At the MACE-MPA-0+D3(BJ) (machine-learned potential) level, trigonal Cd2HgZn3Te6 (space group #156) shows a mean atomic volume of 31.8 Å3/atom.
At the GGA-PBE level, orthorhombic NaLiSb2Se4 (space group #25) (under uniaxial strain of +1% in the [001] direction) shows a mean atomic volume of 25.7 Å3/atom.
At the CHGNet 0.3.0 (machine-learned potential) level, rhombohedral Zn2ScAl3O8 (space group #166) shows a mean atomic volume of 10.4 Å3/atom.
According to PBEsol+D3, trigonal S (space group #152) has a mean atomic volume of 20.8 Å3/atom. When S (Fddd) is measured, the volume is 25.76 Å³/atom (298 K, diffraction).
According to revTPSS, rhombohedral Na2CdSe2O6 (space group #166) has a mean atomic volume of 14.9 Å3/atom.
According to DFT-LDA, Cu2Bi2PNCl2 (space group R3m) (at 1.5 GPa) has a mean atomic volume of 18.2 Å3/atom.
At the GGA-PBE level, B2 CoSi shows a mean atomic volume of 10.9 Å3/atom.
According to CHGNet 0.3.0 (machine-learned potential), delta′-Ti2N (space group I41/amd) (at 2.5 GPa) has a mean atomic volume of 12.3 Å3/atom. Measurements on Ti2N (I41/amd) at ambient pressure find a volume of 12.58 Å³/atom (diffraction).
According to PBE+D2, wurtzite AlAs (space group #186) has a mean atomic volume of 22.5 Å3/atom. When AlAs (F-43m) is measured, the volume is 22.67 Å³/atom (diffraction).
At the MACE-MPA-0+D3(BJ) (machine-learned potential) level, GaAlO3 (space group R3) shows a mean atomic volume of 9.2 Å3/atom.
At the GGA-PBEsol level, cubic Li3OCl (space group #221) shows a mean atomic volume of 11.3 Å3/atom.
According to GGA-PBEsol, α-Ga2O3 (space group #167) has a mean atomic volume of 9.7 Å3/atom. Measurements on Ga2O3 (C2/m) find a volume of 10.44 Å³/atom (273 K, diffraction).
At the GGA-PBE level, Cr3Si-type Mo3Si shows a mean atomic volume of 14.7 Å3/atom. In the lab, it shows a volume of 14.58 Å³/atom (diffraction).
According to r²SCAN, rock-salt LiCl (biaxially strained by -1% in the (001) plane) has a mean atomic volume of 16.2 Å3/atom. When unstrained LiCl (Fm-3m) is measured, the volume is 17.00 Å³/atom (diffraction).
According to SevenNet-l3i5 (machine-learned potential), orthorhombic Ba3HfTi2O9 (space group #25) has a mean atomic volume of 13.9 Å3/atom.
According to GGA-PBEsol, Co3NiSi2 (space group Amm2) has a mean atomic volume of 10.4 Å3/atom.
According to SevenNet-0 (machine-learned potential), cubic CaZrO3 has a mean atomic volume of 14.4 Å3/atom. Measurements on it find a volume of 12.99 Å³/atom (diffraction).
At the MACE-MPA-0 (machine-learned potential) level, tetragonal ErCoCuB2 (space group #119) shows a mean atomic volume of 11.2 Å3/atom.
According to vdW-DF-C09, monoclinic Hf2ZrSnTe8 (space group #10) has a mean atomic volume of 30.4 Å3/atom.
At the GGA-PBEsol level, tetragonal Hf3SnS8 (space group #121) shows a mean atomic volume of 20.1 Å3/atom.
At the PET-OMAD-S (machine-learned potential) level, trigonal InGa5N6 (space group #156) shows a mean atomic volume of 12.0 Å3/atom.
According to MACE-MPA-0 (machine-learned potential), A-type Sc2O3 has a mean atomic volume of 11.3 Å3/atom. When Sc2O3 (Ia-3) is measured, the volume is 11.92 Å³/atom (diffraction).
According to SevenNet-l3i5 (machine-learned potential), L12 MnZn3 (space group #221) (remark: not the ground state) has a mean atomic volume of 14.0 Å3/atom. In the lab, it shows a volume of 14.38 Å³/atom (diffraction).
At the r²SCAN level, orthorhombic GaAl2N3 (space group #21) (biaxially strained by +2% in the (100) plane) shows a mean atomic volume of 10.9 Å3/atom.